First-principles data

delta-WN in P-6m2, +2% biaxial strain in the (0001) plane by DFT (LDA) (remark: without LO-TO splitting) => highest zone-center phonon 492 cm⁻¹
Pb2TiTaO6 in Fm-3m, at 4 GPa by revPBE => density of states within about 0.2 eV of the Fermi level 0.294 states/eV per atom
TaWO4 in P-6m2, no. 187, (0001) biaxial strain, ε = -0.75% by optB86b-vdW => density of states within about 0.2 eV of the Fermi level 0.502 states/eV per atom
InGa6Sb7 in Imm2, +1.5% uniaxial strain along [010] by MACE-MPA-0 (machine-learned potential) => volume 30.9 Å³ per atom
CdZnC2S6 in R-3 by DFT (PBE) => lattice constant a 5.919 Å, lattice constant c 18.99 Å, density 3.408 g/cm³, mean distance to the nearest neighbour 1.898 Å
TiHf2NbO8 in P2, no. 3, uniaxially strained by +0.75% along [010] by DFT (r2SCAN) => largest spin moment on one atom 0.521 μB
HoNi3Ge7 in R-3c, no. 167 by DFT (PBE) => formation energy -0.27 eV per atom
wurtzite gallium(III) arsenide, at the lattice parameters of AlAs by PET-MAD-S 1.6 (machine-learned potential) => lowest optical phonon at the zone centre (negative if imaginary) 63.12 cm⁻¹
ordered Sn0.75Si0.25C in P-43m, no. 215, (001) biaxial strain, ε = +0.5% by RPBE (remark: doubtful: the k-points may have missed a band edge, or a crossing of bands) => electron effective mass 0.43 electron masses
anatase TiO2 in I41/amd, +3% biaxial strain in the (001) plane by DFT (PBE) (remark: without LO-TO splitting) => highest zone-center phonon 540 cm⁻¹; vs experiment: unstrained TiO2 (anatase, I41/amd): highest zone-centre phonon = 639 cm⁻¹ (powder, Raman)
MgSnS2 in P4/nmm by optB88-vdW => electron effective mass 0.62 electron masses
TlGaS2 (thallium gallium sulfide), isolated sheet by DFT (PBE) (remark: doubtful) => electron affinity 4.34 eV
Ge2SbGaTe5 in P3m1, no. 156 by DFT (LDA) => formation energy -0.12 eV per atom
InAlTe3 in R-3 by DFT (PBE) (remark: doubtful) => density of states within about 0.2 eV of the Fermi level 0.021 states/eV per atom
CrFePtPd in Pmm2, no. 25, at the lattice parameters of CrFePtNi by DFT (LDA) => density of states within about 0.4 eV of the Fermi level 0.983 states/eV per atom, largest spin moment on one atom 2.404 μB
rock-salt lithium chloride, (001) biaxial strain, ε = -1% by PET-MAD-S 1.6 (machine-learned potential) => energy relative to the unstrained cell 0.751 meV/atom, mean in-plane stress, positive in tension -0.729 GPa